r2SCAN+D3(BJ) run on beta-InSe (P63/mmc), sheet, 1 layer finished: electron affinity (EA) = 4.25 eV; vs lab value: InSe (layered, R3m): electron affinity = 4.45 eV (few layers)
revTPSS run on Al2InAsSb2 (010) (Cm), 8.7 Å thin film (remark: doubtful: it includes the strain energy of another functional's geometry) finished: surface energy γ = 0.50 J m-2